Calculated properties

Q: What does PBE give for delta′-niobium nitride (10-10) (10.2 Å thick film)?
A: The density of states within about 0.2 eV of the Fermi level is 0.479 states/eV per atom.

Task: estimate the PBEsol result for manganese ditelluride (001) [Pa-3] (12.6 Å thick film).
Answer: mean distance to the nearest neighbour 2.567 Å, distance between the film's outermost nuclei 11.54 Å and shortest distance between two atoms 2.540 Å

Q: What does PBE give for a neutral missing carbon atom (4-fold site) in Si3CGe2 [P3m1] (periodic cell with 36 atoms) (remark: doubtful: a reported test of magnetic order or of stability may not show what is said of it)?
A: The mean outward shift of the defect site's first shell of neighbours is -0.202 Å and the largest shift of a host atom is 1.656 Å.

Q: What does PBE+D3(BJ) give for a sheet of Janus PtSSe [P3m1] (5 layers) (remark: doubtful)?
A: The work function is 5.62 eV.

Task: estimate the r2SCAN result for the (010) surface of Zr3WRu2Si3 [Amm2] (17.8 Å film).
Answer: work function 3.94 eV

Task: estimate the LDA result for D024 TiPd3 [P63/mmc] (remark: doubtful: it includes the strain energy of another functional's geometry).
Answer: energy of formation -0.66 eV per atom
Measurements on it find a formation enthalpy of -260 kJ/mol, or -0.6737 eV/atom (powder, direct synthesis calorimetry).

Q: What does PBE+D3(BJ) give for a freestanding sheet of 3R-tantalum disulfide (4-layer)?
A: The work function is 5.95 eV.
Experiment gives TaS2 (P63/mmc) a work function of 5.6 eV.

Task: estimate the PBEsol result for PdTeSe (11-20) [P3m1] (3.9 Å thick film).
Answer: calculated smallest direct gap 0.480 eV